Calculated properties

According to r2SCAN, CdHg3S4 [Pmm2] has an average volume per atom of 26.0 Å³/atom.

According to PBEsol, intermetallic TaNbIr₁₀ [C2/m, monoclinic] has a mean density of states in a window of roughly ±0.4 eV centred on E_F of 0.676 states/eV per atom, a G_Hill of 219.3 GPa, an aggregate Young's modulus Y (VRH) of 546.0 GPa, a Hill-averaged Poisson ratio of 0.245, a longitudinal sound speed in the polycrystalline material of 5.559 km s⁻¹ and a transverse wave speed c_T in a polycrystalline solid of 3.232 km s⁻¹.

At the PBEsol level, palladium indium fluoride (PdIn₂F₅) [P4/mmm, tetragonal] (+1% biaxial strain in the (001) plane) shows an average volume per atom of 18.6 Å³/atom.

At the GFN1-xTB (tight binding) level, TaMo3SSe7 [Pm] (remark: doubtful: it relaxed to a cell whose proportions differ from the given one's by over 8%) shows a mean density of states in a window of roughly ±0.4 eV centred on E_F of 0.370 states/eV per atom.

According to optB88-vdW, chromium boride (Cr₅B₃) [I4/mcm, tetragonal] has a computed energy band gap of 0.00 eV. In the lab, it shows a band gap of 0 eV (metallic, no gap).

At the OFR2 level, BaSnCuSe3 [P21/m] (remark: doubtful: it includes the strain energy of another functional's geometry) shows a formation enthalpy of -0.93 eV per atom.

At the MGGAC level, Ti4PtGa [I422] (+2.4% biaxial strain in the (110) plane) shows a mean density of states in a window of roughly ±0.2 eV centred on E_F of 1.169 states/eV per atom.

According to PBEsol, GaIn₄As₂Sb₃ [I-4m2, tetragonal] has a computed energy band gap of 0.00 eV.

At the WC level, 2H delafossite AgAlO₂ shows a m_e* of 0.50 m0.

At the r2SCAN level, magnesium cadmium mercury telluride (MgCd₂Hg₂Te₅) [C2/m, monoclinic] (at 8 GPa) shows a mean density of states in a window of roughly ±0.2 eV centred on E_F of 0.371 states/eV per atom.

According to r2SCAN, cadmium mercury zinc telluride (Cd₃Hg₂ZnTe₆) [Cm, monoclinic] (-1.5% biaxial strain in the (001) plane) has an average volume per atom of 33.6 Å³/atom.

According to r2SCAN, platinum nickel silicide (PtNi₇Si₈) [Cm, monoclinic] has a formation enthalpy of -0.50 eV per atom.

At the MACE-MPA-0 (machine-learned potential) level, palladium phosphide (Pd₂P) [Cmc2₁, orthorhombic] shows an average volume per atom of 15.0 Å³/atom.

At the PBEsol level, lanthanum iridium gallium silicide (LaIr₂GaSi) [I4mm, tetragonal] shows a B_0 of 149 GPa.

According to r²SCAN+rVV10, lead tin telluride (PbSnTe₂) [P-1, triclinic] (C2/m order) has a computed energy band gap of 0.44 eV.

At the r2SCAN level, niobium oxide (Nb₂O₅) [Pbam, orthorhombic] (remark: doubtful) shows a m_e* of 0.77 m0. When Nb2O5 (phase not stated) is measured, the electron mass is 3 m_e (density-of-states).

At the rev-vdW-DF2 level, TaWS₂Se₂ [R3m, rhombohedral] shows a volumetric mass density of 8.226 g/cm3, an average distance from each atom to its closest neighbor of 2.490 Å, an a-axis lattice constant of 3.313 Å, a c lattice constant of 37.38 Å and an average nearest-neighbor distance at the 6-coordinate W site of 2.496 Å.

According to HSE06, Ge₂Bi₂S₅ [P3m1, trigonal] (P3m1 order with 43% unlike pairs) has a computed energy band gap of 0.60 eV.

At the r²SCAN+D3(BJ) level, C₂H₈FN₄O₄P [Cc, monoclinic] (at 3 GPa) shows an average volume per atom of 8.1 Å³/atom. Experiment gives C2H8FN4O4P (Cc) at ambient pressure a volume of 9.40 Å³/atom (120 K, diffraction).

At the r²SCAN+D3(BJ) level, C₄H₆Se₄ [P2₁/c, monoclinic] shows a mean distance between the Se site and its first-shell neighbors of 1.889 Å.

At the WC level, hafnium nickel oxide (Hf₃NiO) [Cmcm, orthorhombic] shows a mean density of states in a window of roughly ±0.2 eV centred on E_F of 0.672 states/eV per atom.

According to PBEsol, intermetallic FeCoNi₂ [I4/mmm, tetragonal] (-2.4% biaxial strain in the (001) plane) has a computed energy band gap of 0.00 eV.

At the MACE-MPA-0 (machine-learned potential) level, intermetallic NbVPt₆ [P4/mmm, tetragonal] shows an average volume per atom of 15.6 Å³/atom.

According to SCAN, Zr6RuIn2 [P-62m] has a computed energy band gap of 0.00 eV.

According to r²SCAN+D3(BJ), NbTaS2Se2 [C2/m] has a formation enthalpy of -1.09 eV per atom.

According to v2-sregTM, Y₄SeO₂ [R-3m, rhombohedral] has a mean density of states in a window of roughly ±0.2 eV centred on E_F of 0.478 states/eV per atom.

According to PBEsol, L12 VCo₃ (+1.6% biaxial strain in the (001) plane) has an average volume per atom of 10.6 Å³/atom. Experimentally, unstrained VCo3 (P6/mmm) has a volume of 11.21 Å³/atom (diffraction).

According to PBEsol, manganese boride (Mn₅B₆) [Cmmm, orthorhombic] (spins ferromagnetic) has a longitudinal sound speed in the polycrystalline material of 8.865 km s⁻¹, a transverse wave speed c_T in a polycrystalline solid of 5.254 km s⁻¹ and a Debye temperature Θ_D from the average sound velocity of 872.2 K.

According to PET-OMat-S (machine-learned potential), SrMgAg2In2 [P-3m1] (+1% biaxial strain in the (0001) plane) has an average volume per atom of 25.8 Å³/atom.

At the LDA level, α-AgGaO2 [R-3m] shows an average volume per atom of 11.7 Å³/atom. Measurements on AgGaO2 (Pna21) find a volume of 13.59 Å³/atom (293 K, diffraction).

According to PET-OMAD-S (machine-learned potential), HfTiCo2B6 [C2/m] (at 5 GPa) has an average volume per atom of 8.3 Å³/atom.

At the PBEsol level, intermetallic ScRuZn₅ [P4/mmm, tetragonal] (-1.2% biaxial strain in the (001) plane) shows a mean density of states in a window of roughly ±0.2 eV centred on E_F of 0.591 states/eV per atom, a strain energy E_s of 1.073 meV per atom and an average in-plane normal stress (+ tensile, − compressive) of -0.855 GPa.